Computed values

We ran MACE-MPA-0 (machine-learned potential) on orthorhombic NbW2Mo2 (010) in No. 69 (6.7 Å film) and found that its surface energy is 2.86 J/m2.

We ran PBE+D3(BJ) on a nanosheet of monoclinic Bi3SbTe6 in No. 8 (2 layers) (remark: doubtful) and found that its electron affinity is 4.42 eV.

When a neutral Cu vacancy in RuCuAl in Fmmm (24-atom cell, from the pure elements) is calculated with PET-MAD-S 1.6 (machine-learned potential), the formation energy is 0.65 eV.

When a nanosheet of 2H-gallium(II) sulfide (1 layer) is calculated with DFT-LDA, the calculated smallest direct gap is 2.488 eV. In the lab, bulk GaS (P63/mmc) shows a smallest direct gap of 2.92 eV (modulated reflectance at room temperature).

We ran GGA-PBEsol on orthorhombic Ga3AsSb2 (100) in No. 44 (4.2 Å film) and found that its mean distance to the nearest neighbour is 2.490 Å, its distance between the film's outermost nuclei is 2.826 Å and its shortest distance between two atoms is 2.418 Å.

When cubic Hf4Ni7Ge6 in No. 229 is calculated with GGA-PBEsol (remark: doubtful: it includes the strain energy of another functional's geometry), the formation energy is -0.64 eV/atom.

When the neutral V_N defect (next to 4 Sc and 2 Y) in monoclinic Sc4YN5 in No. 12 (50-atom cell) is calculated with GGA-PBE (remark: doubtful), the net spin moment of the cell is 0.333 μB and the largest spin moment on one atom is 0.009 μB.

When monoclinic Hf2SSe3 in No. 6 is calculated with MACE-MPA-0+D3(BJ) (machine-learned potential), the volume is 23.3 Å³/atom.

When hexagonal AuZnGa (10-10) in No. 189 (6.3 Å film) is calculated with GGA-PBEsol, the calculated band gap is 0.00 eV.

We ran GGA-PBEsol on a film, in (0001) orientation, of Fe (iron) (about 10 Å thick) (remark: doubtful) and found that its work function is 5.29 eV.

When TaPO in P21/c is calculated with GGA-PBE, the lowest optical phonon at the zone centre (negative if imaginary) is 82.26 cm⁻¹.

When the (110) surface of NiCu in Pm-3m (6.0 Å film) is calculated with MEAM (force field), the surface energy is 1.32 J/m2.